Calculated properties

BaSrCdAs2 (Cmc21), -1% biaxial strain in the (001) plane by hybrid DFT (HSE06) -> a 4.500 Å, b-axis lattice constant 17.45 Å, unit cell dimension c 7.732 Å, calculated density 5.330 g/cm3, mean nearest-neighbour (NN) spacing 2.914 Å, minimum first-shell distance around Sr 3.065 Å
Ir1 K1 O2 (P63/mmc) by HLE16 -> theoretical minimum vertical band gap 1.907 eV
Ti2RuRh (Fm-3m) by PET-OMat-S (machine-learned potential) -> formation energy per atom -0.72 eV/atom
sphalerite-type cadmium(II) telluride by DFT (r2SCAN) -> a 6.558 Å, calculated density 5.653 g/cm3, mean nearest-neighbour (NN) spacing 2.840 Å, mean bond length at the Te site for 4-fold coordination 2.840 Å [measured: a = 6.481 Å (zincblende, 300 K), density 5.86 g/cm³ (cubic)]
Na2TlInBr4 (P2/m) by MACE-MPA-0 (machine-learned potential) -> VRH shear modulus G 7.34 GPa, Hill-averaged Young's modulus 19.28 GPa, Poisson's ratio (Voigt–Reuss–Hill average) 0.314, aggregate compressional wave velocity VP 2.514 km s⁻¹, isotropic aggregate VS 1.309 km s⁻¹, θD from the mean sound velocity 135.7 K
Ag1 Bi1 F4 (P4/mmm) by DFT (PBEsol) -> C33 104.0 GPa, C44 15.22 GPa, Poisson's ratio (Voigt–Reuss–Hill average) 0.362, aggregate compressional wave velocity VP 3.943 km s⁻¹, isotropic aggregate VS 1.832 km s⁻¹, θD from the mean sound velocity 249.0 K
Mg1 O6 Se1 Sn1 (P312) by PBEsol+D3(BJ) (remark: doubtful) -> hole conductivity effective mass (directional harmonic mean) 3.447 m₀
Cs2 F2 H4 K3 Na1 (C2), +1.5% biaxial strain in the (001) plane by r2SCAN+SOC -> atomic volume 23.7 Å³ per atom
Li3P (Pm-3n) by DFT (PBEsol) (remark: doubtful) -> average ε∞ 8.487, n∞ (orientational average) 2.913
Co7 Ni1 Ti4 (P2/m) by DFT (PBEsol) -> atomic volume 11.8 Å³ per atom
Ti1 V1 W2 (F-43m) by hybrid DFT (HSE06) -> bulk modulus B0 235 GPa
Cd1 Cu2 Ge1 S1 Se3 (Cm), at 2 GPa by DFT (LDA) -> atomic volume 20.8 Å³ per atom
dimagnesium germanide (P4/nmm) by hybrid DFT (HSE06) -> theoretical VBM–CBM gap 0.00 eV [measured: Mg2Ge (antifluorite, Fm-3m): band gap 0.54 eV (298 K)]
Ga2Te5 (I4/m), +2.4% uniaxial strain along [001] by DD-r2SCANH+SOC -> theoretical VBM–CBM gap 1.54 eV [measured: Ga2Te5 (I4/m): smallest direct gap 1.36 eV (film, optical absorption corrected for scattering)]
Ca1 Cu1 S3 Y1 (C2/m) by hybrid DFT (HSE06) -> atomic volume 21.0 Å³ per atom
Ca3BBiO3 (P63/mmc) by r2SCAN+D4 -> effective mass of electrons 0.69 m₀